Computed values

compound  space group  system  observed  functional  remark  result
w-BN (10-10) surface  -  slab thickness = 19.9 Å  -  DFT-PBEsol  -  ionization energy 6.4 eV
orthorhombic WK2Br3Cl3  #42  -  -  DFT-r2SCAN  -  ρ 3.914 g/cm3; ⟨dNN⟩ 2.676 Å; cell parameter a 9.714 Å; b 10.39 Å; unit-cell edge length c 10.22 Å; average nearest-neighbor distance for chlorine atoms 2.359 Å
trigonal Ru2WN3 (ruthenium tungsten nitride)  #156  neutral Ru-site vacancy (site 1 of 4), 48-atom host supercell  -  DFT-PBEsol  -  density of states within about 0.4 eV of the Fermi energy 0.532 states/eV per atom
In2PAs  R3m  (11-20) surface, 8.6 Å film  -  PBEsol+D3(BJ)  -  ionization energy 5.1 eV
orthorhombic TiO2 (titanium oxide)  #62  -  TiO2 (P42/mnm): volume = 10.41 Å³/atom (diffraction)  DFT-PBEsol  -  atomic volume 17 Å³/atom
NaCl-type BaO  -  neutral O-site vacancy, barium-rich, 32 atoms/cell  -  DFT-r2SCAN  -  formation energy E_f 0.6 eV
rhombohedral ScAlN2 (scandium aluminum nitride)  #166  (11-20) facet, slab thickness = 7.6 Å  -  DFT-HSE06  -  computed direct band gap 1.614 eV
orthorhombic InSe (indium selenide)  #58  (010) facet, slab thickness = 16.6 Å  InSe (R3m): work function = 4.5 eV ((001) face, XPS secondary-electron cutoff)  MS2  -  workfunction 4.2 eV
trigonal WMoS4 (tungsten molybdenum sulfide)  #164  neutral interstitial W, 36-atom host supercell  -  PBE0  doubtful  total spin moment ms of the cell 0.222 μB; largest on-site spin moment 0.047 μB
alpha-Ga2O3 (10-11) surface  -  slab thickness = 4.1 Å  bulk Ga2O3 (corundum, R-3c): smallest direct gap = 5.32 eV  HSE06@PBE  -  computed direct band gap 4.066 eV
trigonal Ta-Ag-Cu compound Ta2AgCu3  #156  -  -  DFT-r2SCAN  -  density of states within about 0.4 eV of the Fermi energy 0.543 states/eV per atom
HfZrSi2O8  P-4m2  N substituting for O (site 1 of 4), 12.5% N  -  rSCAN  -  total spin moment ms of the cell 1 μB; largest on-site spin moment 0.582 μB
tetragonal Cu-Al compound CuAl (110) surface  #123  slab thickness = 10.3 Å  -  DFT-r2SCAN  -  workfunction 4.6 eV
1T-FeCl2  P-3m1  sheet, 3 layers  -  PW91  -  net spin moment 1.3 μB per atom
monoclinic Ag-In-Sn compound Ag9In2Sn  #10  neutral Ag-site vacancy (site 2 of 4), 24-atom simulation cell, with respect to the elemental phases  -  PET-OMAD-S (machine-learned potential)  -  formation energy E_f 0.6 eV
tetragonal Lu-Co-Ga compound LuCoGa5  #123  Al-for-Ga substitution (3-fold site), 1 in every 20 substituted  -  PET-OMat-S (machine-learned potential)  -  substitution energy -0.1 eV
rhombohedral YLuAl2O6 (yttrium lutetium aluminum oxide)  #155  -  -  DFT-PBE  -  directionally averaged hole effective mass (harmonic mean) 0.909 m_e
HgSiN2  R3m  neutral Hg vacancy, 28-atom cell  -  DFT-PBEsol  -  average outward displacement of the defect's nearest neighbors -0.131 Å; max. displacement of host atoms 0.267 Å
monoclinic Hf3ZrO8 (hafnium zirconium oxide)  #10  neutral Zr-on-Hf antisite (site 2 of 2), 24-atom simulation cell, with respect to the elemental phases  -  RPBE  doubtful: it includes the strain energy of another functional's geometry  formation energy E_f 0.4 eV
Cs2ScInF6  Fm-3m  -  -  DFT-PBE  -  cell parameter a 9.462 Å; ρ 4.231 g/cm3; ⟨dNN⟩ 2.370 Å; mean bond length at the Cs site for 12-fold coordination 3.361 Å
tetragonal Na6SbPS8  #81  -  -  r2SCAN+D3(BJ)  doubtful: it includes the strain energy of another functional's geometry  ΔHf -1.1 eV per atom
orthorhombic Ni4As3Bi (100) surface  #44  slab thickness = 3.7 Å  -  PET-OMat-S (machine-learned potential)  -  E_surf 0.4 J m⁻²
rhombohedral Cd2AsCl (11-20) surface  #160  slab thickness = 6.6 Å  -  PET-MAD-S 1.6 (machine-learned potential)  -  E_surf 0.3 J m⁻²
ilmenite-type SnZnO3  #148  Cu-for-Zn substitution, 1 in every 8 substituted  -  DFT-PBEsol  -  total spin moment ms of the cell 0.998 μB; largest on-site spin moment 0.623 μB